When MoMn4 [#87] is calculated with MACE-MPA-0 (machine-learned potential), the incompressibility is 113 GPa. When ZrIrCuIn [#216] is calculated with HSE, the incompressibility is 164 GPa. When Al2NP [P-4m2] is calculated with DFT-LDA, the incompressibility is 130 GPa. When ordered ScW0.5Mo0.5 [#99] is calculated with GGA-PBEsol, the incompressibility is 103 GPa. When PbCaS2 [#166] is calculated with GGA-PBEsol, the incompressibility is 61 GPa. We ran HSE on LiCaYF6 [P3] and found that its incompressibility is 81 GPa. When CaCd2C3N6 [#12] is calculated with r²SCAN, the incompressibility is 90 GPa. When Cu2AlBSe4 [#82] is calculated with GGA-PBEsol, the incompressibility is 86 GPa. When MnCuAl [#129] is calculated with r²SCAN, the incompressibility is 181 GPa. When Ag3In2I5 [#12] is calculated with PET-MAD-S 1.6 (machine-learned potential), the incompressibility is 21 GPa. Experiment gives NiAl (Pm-3m) a bulk modulus of 158 GPa. We ran PET-OMAD-S (machine-learned potential) on nickel monoaluminide [#198] and found that its incompressibility is 153 GPa. We ran MACE-MPA-0+D3(BJ) (machine-learned potential) on LaPbSbO6 [#149] and found that its incompressibility is 114 GPa. We ran r²SCAN on In3GaN4 [P-43m] and found that its incompressibility is 152 GPa. When Ca2N2Cl [#15] is calculated with r²SCAN, the incompressibility is 56 GPa. When KRb3SeTe [R3m] is calculated with MACE-MPA-0 (machine-learned potential), the incompressibility is 15 GPa. When Ta2V2CN [#164] is calculated with HSE, the incompressibility is 263 GPa. When SrTeF6 [#12] is calculated with GGA-PBEsol, the incompressibility is 15 GPa. We ran GGA-PBEsol on RuPt5Al6 [#12] (remark: doubtful: it relaxed to a cell whose proportions differ from the given one's by over 8%) and found that its incompressibility is 194 GPa. When InAl5P6 [#21] is calculated with HSE, the incompressibility is 87 GPa. We ran PET-OMAD-S (machine-learned potential) on LiPtGa2 [#225] and found that its incompressibility is 111 GPa. We ran GGA-PBEsol on Ti3NbAl4 [Pm] and found that its incompressibility is 129 GPa. When gallium orthovanadate [#82] is calculated with GGA-PBEsol, the incompressibility is 9 GPa. We ran GGA-PBEsol on K2SrMgBi2 [#115] and found that its incompressibility is 18 GPa. When Mn2Hg2SeTe3 [P3m1] is calculated with MACE-MPA-0 (machine-learned potential) (remark: not the ground state), the incompressibility is 39 GPa. When Sn2In2STe4 [#164] is calculated with DFT-LDA, the incompressibility is 39 GPa. We ran HISS on BeZnB [#216] and found that its incompressibility is 137 GPa. When YScC [#10] is calculated with GGA-PBEsol, the incompressibility is 70 GPa. When NiZnAs [#129] is calculated with SevenNet-l3i5 (machine-learned potential), the incompressibility is 96 GPa. When CaHg3F8 [#221] is calculated with DFT-LDA, the incompressibility is 118 GPa. When RuNiMgGa [#216] is calculated with PET-OMat-S (machine-learned potential), the incompressibility is 147 GPa. When SrRh2P2 [#139] is calculated with GGA-PBEsol, the incompressibility is 96 GPa. We ran r²SCAN on Ca4H7F [#215] and found that its incompressibility is 50 GPa.